Simulation summary

Q: What does HSEsol give for CuPt-ordered Ga₂PAs [No. 160]?
A: The theoretical direct band gap is 1.847 eV.
In experiments on GaP0.5As0.5 (alloy, F-43m), the smallest direct gap is 2.04 eV (polycrystal, 1e+17 carriers per cm³, 300 K, electroreflectance).

Task: estimate the HSE06@PBE result for a free-standing 2D crystal of W₂S₃Se.
Answer: theoretical direct band gap 2.228 eV

Q: What does DFT (PBE) give for Pb3SnTi2O9 [Pmm2] (+2.4% biaxial strain in the (010) plane)?
A: The theoretical direct band gap is 1.926 eV.

Task: estimate the PW91 result for Mg3ZnO4 [P4/mmm].
Answer: theoretical direct band gap 3.618 eV

Q: What does WC give for β-Ga₂Se₃ [No. 9] (-2.25% biaxial strain in the (001) plane)?
A: The theoretical direct band gap is 1.083 eV.
Experimentally, unstrained Ga2Se3 (β, Cc) has a band gap of 1.98 eV (300 K, electrical).

Task: estimate the PBE+D3(BJ) result for SnPtS₄ [No. 10].
Answer: theoretical direct band gap 1.117 eV

Q: What does DFT (PBEsol) give for CdZn₃S₄ [No. 156]?
A: The theoretical direct band gap is 1.509 eV.
Experimentally, Cd0.25Zn0.75S (alloy, P63mc) has a band gap of 3.2 eV (film, optical absorption).

Task: estimate the HSE06@PBE result for CdPbSSe [No. 160] (+2% biaxial strain in the (10-10) plane, other dimensions held).
Answer: theoretical direct band gap 1.425 eV

Task: estimate the GW (G₀W₀@PBE) result for zinc-blende AlAs [F-43m] (at 1 GPa).
Answer: theoretical direct band gap 2.818 eV
As measured, AlAs (zincblende, F-43m) at ambient pressure has a smallest direct gap of 3.14 eV (300 K, transmission).

Q: What does HSE06@PBE give for Sr₂CaCl₆ [No. 139] (on the lattice of Ba2CaCl6)?
A: The theoretical direct band gap is 5.310 eV.

Task: estimate the GW (G₀W₀@PBE) result for AuCuO [Cmme] (at 3 GPa) (remark: doubtful: the gap is so narrow that the bands may be crossed or inverted).
Answer: theoretical direct band gap 0.065 eV

Q: What does B3LYP give for GeSi₂O₆ [No. 15]?
A: The theoretical direct band gap is 6.138 eV.

Task: estimate the HSE06 hybrid DFT result for GeSiO₄ [No. 216] (on the lattice of ZrSiO4).
Answer: theoretical direct band gap 3.276 eV

Q: What does GFN1-xTB (tight binding) give for 8H-SiC (+1.5% biaxial strain in the (0001) plane, other dimensions held)?
A: The theoretical direct band gap is 2.840 eV.
Experiment gives unstrained SiC (cubic, F-43m) a smallest direct gap of 6.0 eV (300 K).

Q: What does HSE06@PBE give for CaWO4 [I41/a]?
A: The theoretical direct band gap is 5.838 eV.

Q: What does DFT (PBEsol) give for Li₈SiGeO₈ [No. 38] (+1% uniaxial strain along [010])?
A: The theoretical direct band gap is 4.320 eV.

Task: estimate the GW (G₀W₀@LDA) result for rock-salt LiH (+0.8% uniaxial strain along [111]).
Answer: theoretical direct band gap 4.635 eV

Task: estimate the HSE06@PBE result for CdHgS₂ [No. 156] (+2% uniaxial strain along [0001]).
Answer: theoretical direct band gap 1.092 eV

Q: What does GW (G₀W₀@PBE) give for wurtzite MgTe [P63mc] (+1.5% biaxial strain in the (0001) plane)?
A: The theoretical direct band gap is 3.347 eV.
In the lab, unstrained MgTe (β, wurtzite, P63mc) shows a band gap of 3.49 eV (direct).

Task: estimate the vdW-DF2 result for Sr₂TiPbO₆ [No. 87].
Answer: theoretical direct band gap 1.648 eV

Task: estimate the HSE06@PBE result for CsBe₂BO₃F₂ [No. 155].
Answer: theoretical direct band gap 7.662 eV
As measured, it has an optical gap of 8.23 eV (UV absorption edge).

Q: What does rVV10 give for PbZnO₂ [No. 99] (on the lattice of SnZnO2)?
A: The theoretical direct band gap is 1.764 eV.

Q: What does HSE06@PBE give for ZrSnS₃Se [No. 156] (+0.75% uniaxial strain along [1-100])?
A: The theoretical direct band gap is 2.161 eV.

Task: estimate the HSE06@PBE result for SnGe₂O₆ [No. 21].
Answer: theoretical direct band gap 4.137 eV